Computed values

formula	symmetry	functional	remark	ΔHf [eV atom⁻¹]	expt.
SnGeSi14	P-42m	MACE-MPA-0 (machine-learned potential)	-	0.04	-
NiCdSn8	C222	r2SCAN	doubtful: it includes the strain energy of another functional's geometry	0.09	-
NbW2ReS8	Pmm2	LDA	doubtful: it includes the strain energy of another functional's geometry	-1.06	-
zinc-blende SiC	-	r2SCAN	doubtful: it includes the strain energy of another functional's geometry	-0.36	formation enthalpy -65.3 kJ/mol, or -0.338 eV/atom (β, cubic, 298 K)
Zr3TiC4	Pm-3m	optB88-vdW	doubtful: it includes the strain energy of another functional's geometry	-0.99	-
CoNiCu	C2	PBE	doubtful: it includes the strain energy of another functional's geometry	0.11	-
In2AlAs2Sb	P3m1	PET-OMat-S (machine-learned potential)	-	-0.21	-
Ca3ZrOsO7	I4mm	optB88-vdW	doubtful: it includes the strain energy of another functional's geometry	-2.86	-
δ-GaSe	-	PBE+D3(BJ)	-	-0.56	GaSe (P-6m2): formation enthalpy -159 kJ/mol (298 K)
Ge3Si	P-4m2	PBEsol	-	0.01	-
rock-salt ScN	Fm-3m	MS2	doubtful: it includes the strain energy of another functional's geometry	-2.06	formation enthalpy -285 kJ/mol (298 K)
Co4SiGe3	R3	vdW-DF-cx	doubtful: it includes the strain energy of another functional's geometry	-0.31	-
Zn2Cd2SeTe3	R3m	rev-vdW-DF2	-	-0.45	-
TlCuMnN2	P-4m2	LDA	doubtful	0.22	-
Pd4GeSi	P-6m2	PBE	-	-0.44	-
LuCuSbI	P3m1	PBEsol	-	-0.33	-
Cu2GeO2	C2/c	MACE-MPA-0 (machine-learned potential)	-	-0.77	-
Hf2ZrGeO8	P2	MACE-MPA-0 (machine-learned potential)	-	-3.13	-
GeZn2O3	P6_3mc	PBE	-	-1.16	-
VWN2	P-3m1	PBEsol	-	-0.86	-
HgZnTe2	P3m1	r2SCAN	doubtful: it includes the strain energy of another functional's geometry	-0.35	-
InGaPSb	P3m1	LDA	-	-0.13	-
InAl2P3	P3m1	PET-OMat-S (machine-learned potential)	doubtful: it includes the strain energy of another functional's geometry	0.12	-
γ-Si3N4	Fd-3m	PBE	doubtful: it includes the strain energy of another functional's geometry	-0.87	formation enthalpy -776 kJ/mol (powder, oxide melt drop solution calorimetry)